{"compound": "InLu3N2", "space_group": "P63/mmc", "method": "PET-OMat-S (machine-learned potential)", "polycrystalline shear modulus in the Voigt-Reuss-Hill approximation [GPa]": 73.95, "VRH-averaged elastic modulus E [GPa]": 180.2, "second-order elastic constant C11 [GPa]": 220.7, "second-order elastic constant C12 [GPa]": 57.21, "second-order elastic constant C13 [GPa]": 51.62, "second-order elastic constant C33 [GPa]": 198.5}
{"compound": "Sn4SSe3", "space_group": "C2/m", "method": "r2SCAN", "calculated band gap Eg [eV]": 0.00, "experimental value": "Sn4SSe3 (alloy, Pnma): band gap = 0.94 eV (300 K)"}
{"compound": "Fe4O13P5", "space_group": "P-1", "method": "r2SCAN", "remark": "not the ground state", "maximum spin magnetic moment on a single atom [μB]": 4.000}
{"compound": "CrMo2N2Nb", "space_group": "P4mm", "system": "biaxially strained by +3% in the (001) plane", "method": "PBEsol+DMFT", "maximum long-time d-shell magnetic moment in the paramagnetic phase [μB]": 2.776, "largest equal-time local magnetic moment of any d shell [μB]": 3.168}
{"compound": "Ca2GaSe4", "space_group": "P21/c", "method": "rev-vdW-DF2", "atomic volume [Å³/atom]": 25.9}
{"compound": "CuCPS", "space_group": "R3m", "method": "RPA@r2SCAN", "E_f [eV per atom]": 0.46}
{"compound": "MgO3Si orthopyroxene", "system": "applied [010]–[001] shear of +4.5%", "method": "HSE06", "calculated band gap Eg [eV]": 6.68, "experimental value": "unstrained MgO3Si (enstatite, Pbca): band gap = 8.8 eV (300 K, normal-incidence specular reflectance)"}
{"compound": "Al5AsSe4", "space_group": "Immm", "method": "PBEsol", "E_f [eV per atom]": -0.46}
{"compound": "BaKP", "space_group": "F-43m", "system": "biaxially strained by +1.2% in the (110) plane", "method": "QSGW", "calculated band gap Eg [eV]": 2.25}
{"compound": "LaCdPS", "space_group": "R-3m", "method": "BEEF-vdW", "bulk modulus [GPa]": 55}
{"compound": "Cu5Ni2Rh", "space_group": "C2/m", "method": "r2SCAN", "electronic density of states near the Fermi level (within about 0.2 eV) [states/eV per atom]": 1.004}
{"compound": "TaMoNiAl", "space_group": "F-43m", "system": "+1.5% uniaxial strain along [001]", "method": "r2SCAN", "electronic density of states near the Fermi level (within about 0.2 eV) [states/eV per atom]": 0.355, "average band velocity magnitude at EF [10⁵ m/s]": 2.173, "E(ε) − E(0) [meV atom⁻¹]": 2.110, "uniaxial stress (tension positive) [GPa]": 3.030}